r2SCAN meta-GGA run on orthorhombic intermetallic ThFeCoAl in Pmma, #51 finished: cell volume per atom = 18.1 Å3/atom
r2SCAN meta-GGA run on monoclinic LaFeGe₂O₇ in C2, #5 finished: net spin moment = 0.00 μB/atom
r2SCAN meta-GGA run on InAlO3 in P63/mmc, temperature: 300, carriers: electrons, doping: 19 finished: AMSET-calculated n-type mobility at 300 K along the axis with the second-highest mobility = 298 cm2/V·s, relative contribution of polar optical phonons to electron scattering in the pure crystal at 300 K = 96 %, 1/τ_POP (electrons, pure crystal, 300 K) = 19.3 per ps, electron mobility at n = 10¹⁹ cm⁻³ and 300 K (AMSET) = 149 cm2/V·s, AMSET n-type conductivity at 300 K for n = 10¹⁹ cm⁻³ = 239 S/cm, maximum n-type power factor along the best axis at 300 K (AMSET) = 3.8 μW/(cm K²)
r2SCAN+rVV10 run on monoclinic Ag₂GeTe₃ in Cc, #9, (001) slab (remark: may be polar) finished: surface energy σ = 0.47 J/m^2
r2SCAN meta-GGA run on NiWN2 in P63/mmc finished: calculated density = 11.78 g cm⁻³, ΔE vs. competing phases = 27 meV per atom, cohesive energy per atom = 5.87 eV atom⁻¹, N(EF) = 0.11 per eV per atom
r2SCAN meta-GGA run on tetragonal intermetallic HfPt₅Al in P4/mmm, #123, (113) slab finished: E_vac − EF = 4.98 eV
HSE06 hybrid DFT run on Ba3Sc2W2O12 in Pn-3m finished: calculated minimum vertical gap between the valence and conduction bands = 3.66 eV
HSEsol run on monoclinic Tl₂Ge₂O₅ in C2, #5 finished: ΔEf = -1.36 eV atom⁻¹
r2SCAN+U+rVV10 run on NbVO5 in P4/n finished: cell volume per atom = 12.8 Å3/atom
the study of a defect (r2SCAN, against HSE06's band edges, with one trapped carrier's self-interaction removed) run on orthorhombic gallium(II) oxide in Pbca, #61, substitutional N impurity at the O site (NO) finished: ΔHf of the defect at EF = E_VBM + Eg/2 in its most favorable growth limit = 1.40 eV
r2SCAN meta-GGA run on orthorhombic sodium protactinium oxide NaPaO₃ in Pnma, #62 finished: shear modulus of elasticity = 56 GPa, Young modulus = 140 GPa
r2SCAN meta-GGA run on triclinic tantalum niobium oxide TaNb₃₈O₄₀ in P1, #1, (011̄) slab finished: surface energy σ = 1.90 J/m^2
rev-vdW-DF2 run on tetragonal cesium zirconium telluride CsZr₃Te₂ in P4/nmm, #129 finished: net spin moment = 0.00 μB/atom
r2SCAN+rVV10 run on Ba2BiInS5 in Cmc21 finished: cell volume per atom = 27.2 Å3/atom; vs measured: volume = 27.36 Å³/atom (293 K, diffraction)
HSE06+D3 run on orthorhombic indium monochloride in Cmcm, #63 finished: calculated minimum vertical gap between the valence and conduction bands = 1.60 eV, calculated electronic band gap Eg with SOC included = 1.38 eV, calculated density = 4.44 g cm⁻³, ΔE vs. competing phases = 49 meV per atom; vs measured: density = 4.07 g/cm³ (α (red, orthorhombic))
r2SCAN meta-GGA run on rhombohedral aluminum rhodium fluoride AlRhF₆ in R32, #155 finished: net spin moment = 0.00 μB/atom
r2SCAN+U run on hexagonal strontium nickelate in P6₃cm, #185, neutral O vacancy (VO), under oxygen-rich conditions finished: formation enthalpy = 1.65 eV
r2SCAN+rVV10 run on NaCu2AsSe4 in I-42m finished: ΔEf = -0.36 eV atom⁻¹
r2SCAN meta-GGA run on rhombohedral intermetallic Ag₇Au₁₁In₂ in R3̄m, #166 finished: calculated density = 14.72 g cm⁻³, ΔE vs. competing phases = 45 meV per atom, cohesive energy per atom = 3.20 eV atom⁻¹, N(EF) = 0.28 per eV per atom
r2SCAN meta-GGA run on rhombohedral intermetallic Ba₂Pd₃Ag₈Cd₆ in R3̄m, #166, (0001) slab finished: surface energy σ = 0.78 J/m^2
r2SCAN meta-GGA run on orthorhombic yttrium hafnium nitride Y₂HfN₃ in Immm, #71 finished: ΔEf = -1.96 eV atom⁻¹
HSE06, as a correction to r2SCAN+U+rVV10 run on triclinic calcium molybdenum fluoride CaMo₃F₂₀ in P1̄, #2, (021) slab finished: ionization potential from the HSE06 hybrid functional = 11.13 eV, hybrid-functional (HSE06) electron affinity at the most stable facet = 6.56 eV
r2SCAN meta-GGA run on triclinic scandium zirconium cobalt nitride Sc₁₀Zr₂Co₄N in P1̄, #2, spin polarisation off finished: calculated density = 4.56 g cm⁻³, N(EF) = 0.836 per eV per atom
r2SCAN meta-GGA run on NdThCN in P4/nmm, (210) surface finished: E_vac − EF = 2.33 eV
r2SCAN meta-GGA run on hexagonal intermetallic EuAl₃ in P6₃/mmc, #194 finished: ΔEf = -0.35 eV atom⁻¹
r2SCAN+rVV10 run on Ca6Mg2As2Te5 in R-3m, neutral Te vacancy, Te-rich finished: formation enthalpy = 4.55 eV
r2SCAN meta-GGA run on CaTbTl2 in P4/mmm (remark: 4f moments left out) finished: net spin moment = 0.00 μB/atom
r2SCAN meta-GGA run on monoclinic Cu₅AuGa₂Al₄O₁₂ in P2/m, #10 finished: cell volume per atom = 10.4 Å3/atom
r2SCAN meta-GGA run on hexagonal intermetallic DyPdIn in P6̄2m, #189 finished: ΔEf = -0.92 eV atom⁻¹
r2SCAN+rVV10 run on orthorhombic Zn₂InSbTe₂ in Imm2, #44 finished: calculated density = 5.68 g cm⁻³, ΔE vs. competing phases = 37 meV per atom, cohesive energy per atom = 2.69 eV atom⁻¹
r2SCAN+U+rVV10 run on monoclinic sodium nickel cobalt oxide NaNi₂CoO₆ in Cm, #8 finished: ΔEf = -1.09 eV atom⁻¹
r2SCAN+rVV10 run on orthorhombic ruthenium monosilicide in Pnma, #62 finished: calculated density = 8.04 g cm⁻³, ΔE vs. competing phases = 89 meV per atom, cohesive energy per atom = 6.33 eV atom⁻¹, N(EF) = 0.63 per eV per atom; vs measured: RuSi (FeSi type, P213): density = 8.25 g/cm³